First-principles data

Crystal & Space group & System & Theory & Remark & Result & measured \\
\hline
ScGe2SbS5 & - & nanosheet, uniaxially strained by -1% along a shortest lattice vector & PBE & doubtful & CBM depth below vacuum 5.5 eV & - \\
VOCl (vanadium(III) oxychloride) & - & nanosheet & LDA & - & computed bandgap energy 0.0 eV & - \\
ordered AlP0.5As0.5 & #156 & - & GW (G0W0 from PBE) & - & computed lowest direct bandgap 2.793 eV & - \\
ordered In0.5Ga0.5As & #8 & -3% biaxial strain parallel to (001) & PBEsol & - & largest In–ligand distance in the first coordination shell 2.644 Å; out-of-plane strain ε_⊥ for the (001) orientation 2.050 % & - \\
TlGaSeTe & #187 & - & PET-OMat-S+D3(BJ) (machine-learned potential) & - & shear modulus (VRH average) 15.43 GPa; Young's modulus E in the Hill approximation 38.96 GPa; c11 58.61 GPa; c12 19.57 GPa; c13 11.75 GPa; c33 46.26 GPa & - \\
HfVO4 & #119 & starting from the I-4m2 structure & PBEsol & - & net spin moment 0.2 μ_B/atom & - \\
ordered WS1.25Se0.75 & #6 & +2% biaxial strain parallel to (001) & GW (G0W0 from PBE) & - & computed bandgap energy 1.1 eV & - \\
PbF4 (lead tetrafluoride) & #139 & under an applied pressure of 8 GPa & PBEsol+D3(BJ) & - & mean atomic volume 12 Å³ per atom & PbF4 (I4/mmm) at ambient pressure: volume = 14.48 Å³/atom (diffraction) \\
Cd4Mg3SeTe6 & #160 & - & PBE & - & density 4.688 g cm⁻³; mean nearest-neighbour (NN) spacing 2.801 Å; unit-cell parameter a 4.612 Å; unit-cell edge length c 78.89 Å; average nearest-neighbor distance at the 4-coordinate Mg site 2.817 Å & - \\
Ge2SiC & P3m1 & at 8 GPa & PBE & - & mean atomic volume 17 Å³ per atom & - \\
K2MgSnF6 & #225 & under an applied pressure of 5 GPa & B3LYP & - & computed lowest direct bandgap 5.754 eV & - \\
Sc5InN6 & #10 & +1% [010] uniaxial strain & PBE & - & computed lowest direct bandgap 0.517 eV & - \\
Au5Ag2 & #166 & - & LDA & doubtful: it includes the strain energy of another functional's geometry & formation enthalpy 0.0 eV per atom & - \\
IF3 & Cmc21 & - & rev-vdW-DF2 & - & density 4.285 g cm⁻³; mean nearest-neighbour (NN) spacing 2.016 Å; unit-cell edge length c 6.847 Å; average nearest-neighbor distance at the 2-coordinate I site 1.949 Å & - \\
ordered GeS0.5Te0.5 & #8 & +2.4% [100] uniaxial strain & rev-vdW-DF2 & doubtful & reciprocal of the direction-averaged inverse hole effective mass 0.342 m_0 & - \\
HfWO4 & Pc & +2.4% shear strain between [001] and [010] & PBEsol & - & computed bandgap energy 0.0 eV & - \\
HfZr2TiO8 & Cm & -1.2% uniaxial strain along [100] & r2SCAN & - & E(ε) − E(0) 0.710 meV/atom; uniaxial tensile stress (negative in compression) -1.340 GPa & - \\
YPbPS & #123 & +2.4% biaxial strain parallel to (001) & PBE & - & N(E) within ~0.2 eV of E_F 0.084 states/eV per atom; E(ε) − E(0) 14.91 meV/atom; direction-averaged in-plane stress σ_ip (positive for tension) 3.891 GPa & - \\
InAl2Sb3 & P1 & +3% uniaxial strain along [001] & PBE & doubtful: it relaxed to a cell whose proportions differ from the given one's by over 8% & reciprocal of the direction-averaged inverse hole effective mass 0.070 m_0; E(ε) − E(0) 6.011 meV/atom; uniaxial tensile stress (negative in compression) 1.988 GPa & - \\
TaWTe4 & - & sheet, +1.5% biaxial strain in its plane & r2SCAN & - & WF 5.0 eV & - \\
TlBiS2 (thallium bismuth sulfide) & #166 & -3.6% [11-20] uniaxial strain & LDA & - & mean atomic volume 25 Å³ per atom & unstrained TlBiS2 (R-3m): volume = 26.59 Å³/atom (295 K, diffraction) \\
ordered Sn0.5Si0.5O2 & #18 & - & PBEsol & doubtful & reciprocal of the direction-averaged inverse hole effective mass 2.122 m_0 & - \\
MnRu3Pt2Pd2 & #47 & - & MACE-MPA-0 (machine-learned potential) & not the ground state & mean atomic volume 14 Å³ per atom & - \\
CoPdCu & #164 & +1.5% biaxial strain parallel to (0001) & EAM (force field) & - & mean atomic volume 13 Å³ per atom & - \\
NbW3S4Se4 & Pm & +1.5% uniaxial strain along [010] & LAK & - & N(E) within ~0.4 eV of E_F 0.220 states/eV per atom & - \\
Mn2Fe5 & #166 & - & PBE & doubtful & mean atomic volume 10 Å³ per atom & - \\
RuFe & #65 & - & PBE & - & formation enthalpy 0.3 eV per atom & - \\
Nb2CN & #164 & -1% biaxial strain parallel to (0001) & PBEsol & - & out-of-plane strain ε_⊥ for the (0001) orientation 0.595 % & - \\
ordered HgTe0.5S0.5 & #123 & - & CHGNet 0.3.0 (machine-learned potential) & doubtful: it relaxed to a cell whose proportions differ from the given one's by over 8% & mean atomic volume 27 Å³ per atom & - \\
Ba2PbSnH8 & #99 & - & HSE06@PBE & - & computed lowest direct bandgap 0.594 eV & - \\
YSc2N3 & #11 & - & SCAN & doubtful & m_e* 0.23 m_0 & - \\
Y2CoGa8 & #123 & +2% strain along [001], no Poisson relaxation & PBE & - & mean nearest-neighbour (NN) spacing 2.770 Å; shortest Ga nearest-neighbour distance 2.492 Å; largest Ga–ligand distance in the first coordination shell 3.074 Å & - \\